Calculations on the In2Pd (111) surface (No. 225) with RPBE yield an energy of carbon adsorption with the revised Perdew–Burke–Ernzerhof (RPBE) functional of 4.68 eV, a RPBE-calculated adsorption energy E_ads for CH3 of 1.05 eV and a ΔE_C* − ΔE_CH3* from RPBE of 3.63 eV.

Calculations on LiNaO4W (No. 91) with DD-r²SCANH with spin-orbit coupling yield a calculated band gap of 8.51 eV.

With r²SCAN+rVV10, we obtain for Ru2SiTi (No. 225) a net spin moment of 0.00 μ_B/atom.

Calculations on strontium magnesium pyrophosphate (No. 15) with r²SCAN+rVV10 yield a calculated minimum direct band gap of 5.03 eV.

Calculations on AlAsO3 (R-3) with r²SCAN+rVV10 yield a calculated smallest direct bandgap minus fundamental bandgap of an isolated layer of 0.37 eV, a monolayer ionization potential of 6.15 eV, a vacuum potential step across an isolated monolayer of 0.00 eV, a calculated band gap shift of the free-standing single layer relative to the bulk of 0.98 eV and an isolated-layer net areal moment density m/A of 0 μB per nm².

With r²SCAN+rVV10, we obtain for C4Hf5Hg3 (No. 164) a net spin moment of 0.00 μ_B/atom.

Calculations on BeS2Sr (No. 122) with DFT (r2SCAN) yield a net spin moment of 0.00 μ_B/atom.

With HSE06 defect energies with PBEsol spin-orbit shift, we obtain for GaSe, doped with 10^17 cm⁻³ Cd, grown at 900 °C with anion share 1 a thermal ionisation energy of the acceptor of 0.256 eV.

Calculations on Be3Rh (No. 221) (NM calculation) with DFT (PBE) yield a calculated band gap of 0.00 eV.

With r²SCAN+rVV10, we obtain for NaSiY (No. 63) a V/N of 26.1 Å3/atom.

Calculations on cesium tetrabromopalladate(II) (No. 139) with the RPA on formation and cohesion (on PBEsol's orbitals) yield an E_f (RPA) of -1.40 eV/atom and a RPA cohesive energy of 2.67 eV/atom.

Experiment gives NaO2Sc (R-3m) a volume of 11.77 Å³/atom (diffraction). Calculations on NaO2Sc (No. 194) with DFT (r2SCAN) yield a V/N of 11.7 Å3/atom.

Experimentally, LaSI (orthorhombic, Pbca) has a density of 5.18 g/cm³ (X-ray density). With r²SCAN+D4, we obtain for lanthanum sulfide iodide (No. 129) a mass density of 5.36 g/cm3 and a formation energy with respect to competing phases of 22 meV atom⁻¹.

With DFT (r2SCAN), we obtain for the AcB2Rh2 (110) surface (No. 70) a workfunction of 3.52 eV.

Calculations on GaP doped to 10^17.6 cm⁻³ with zinc, grown at 1000 °C in 10^−2 bar of hydrogen with the anion chemical potential a fraction 0.4 of the way from the anion-poor to the anion-rich limit, and subsequently annealed at 500 °C with r²SCAN (remark: an upper limit) yield a compensating charge density (log10 of the value in cm⁻³) of 12.

With r²SCAN+rVV10, we obtain for CsPdSi (No. 12) a mass density of 5.17 g/cm3, a formation energy with respect to competing phases of 27 meV atom⁻¹, an E_coh per atom of 3.73 eV/atom and a DOS at EF of 0.41 per eV per atom.

With r²SCAN+rVV10, we obtain for Cl8MgNa6 Suzuki phase a formation energy per atom of -2.17 eV/atom.

With DFT (r2SCAN), we obtain for Cu4Sn4Th3 (No. 71) a net spin moment of 0.00 μ_B/atom.

Calculations on HfPd3 (Pm-3m) with DFT (PBE) yield a mass density of 12.77 g/cm3, a formation energy with respect to competing phases of 13 meV atom⁻¹, an E_coh per atom of 5.24 eV/atom and a DOS at EF of 0.15 per eV per atom.

Calculations on BGa3Tc2Zr3 (No. 193) with DFT (r2SCAN) yield a formation energy per atom of -0.61 eV/atom.

With hybrid DFT (HSE06), we obtain for Ba2IrO6Ta (No. 225) a calculated band gap of 3.26 eV.

With hybrid DFT (HSE06), we obtain for Cu2ZrCl6 (C2) a calculated band gap of 3.11 eV.

Calculations on CsRbCo2O4 (I-4) with r²SCAN+U yield a net spin moment of 0.00 μ_B/atom.

Calculations on the Na_Cd defect in thallium cadmium chloride (No. 62) with the study of a defect (r²SCAN+rVV10, against HSE06's band edges, with one trapped carrier's self-interaction removed) yield an E_f(defect) at EF = (EV + EC)/2 for the most favorable chemical potentials of -0.48 eV, an emission peak energy of 2.40 eV and a classical capture barrier height in the configuration coordinate diagram of 1.46 eV.